DFT results

Crystal	Space group	Theory	Empirically predicted hardness H_V [GPa]	v_L (polycrystal) [km/s]	Polycrystalline transverse sound velocity [km/s]	Debye temperature from elastic constants [K]	measured
diamond-cubic Ge	Fd-3m	CHGNet 0.3.0 (machine-learned potential)	0.325	3.490	0.653	77.21	microindentation hardness = 7.644 GPa, longitudinal speed of sound = 5.5 km/s (single crystal), transverse speed of sound = 3.2 km/s (cubic), Debye temperature = 360 K (approximate value)
zinc-blende InSb	F-43m	DFT (PBE)	2.959	3.429	1.897	190.5	microindentation hardness = 225 kgf/mm², longitudinal speed of sound = 3.59 km/s (293 K), transverse speed of sound = 1.91 km/s (293 K), Debye temperature = 200 K (calorimetric, limit at 0 K)
Ga₄PN₃	#215	r2SCAN+SOC	13.45	7.052	4.036	562.6	-
Si5Ge3	P-43m	GFN1-xTB (tight binding)	6.182	6.405	3.545	414.5	-
alpha-Sn	Fd-3m	r2SCAN meta-GGA	3.846	3.730	2.138	215.4	Debye temperature = 210 K (gray); Sn (I41/amd): Vickers hardness = 5 kgf/mm², longitudinal speed of sound = 3.32 km/s (293 K, isotropic solid), transverse speed of sound = 1594 m/s (293 K)
luzonite-type Ga₃InP₄	#215	PET-OMAD-S (machine-learned potential)	5.867	5.395	2.989	357.2	-
SnGe7	P-43m	DFT (PBE)	5.855	4.558	2.751	308.0	-
luzonite-type Ga₃InN₄	-	GFN1-xTB (tight binding)	6.924	5.198	2.833	392.1	-
Al₄SbAs₃	#215	PET-MAD-S 1.6+D3(BJ) (machine-learned potential)	5.567	5.369	3.071	351.6	-
InB3Sb4	P-43m	PET-MAD-S 1.6 (machine-learned potential)	6.768	4.798	2.731	323.0	-
zinc-blende GaSb	F-43m	MACE-MPA-0 (machine-learned potential)	3.823	3.943	2.180	233.1	microindentation hardness = 4.48 GPa, longitudinal speed of sound = 4.3 km/s, transverse speed of sound = 2.52 km/s, Debye temperature = 269 K (from the low-temperature elastic constants, on a single crystal)
Si₇C	#215	PET-OMat-S (machine-learned potential)	9.859	8.754	5.140	653.1	-
In4PN3	P-43m	GFN1-xTB (tight binding)	3.683	4.324	2.082	258.3	-
Si	-	CHGNet 0.3.0 (machine-learned potential)	6.334	7.411	4.279	518.0	microindentation hardness = 1150 kgf/mm², or 11.28 GPa, longitudinal speed of sound = 8600 m/s, transverse speed of sound = 5845 m/s (diamond, 298 K), Debye temperature = 650 K (diamond, 0 K)
GeC₇	#215	GFN1-xTB (tight binding)	42.38	12.89	7.846	1340	-
In4As3P	P-43m	GFN1-xTB (tight binding)	2.402	3.794	1.722	191.1	-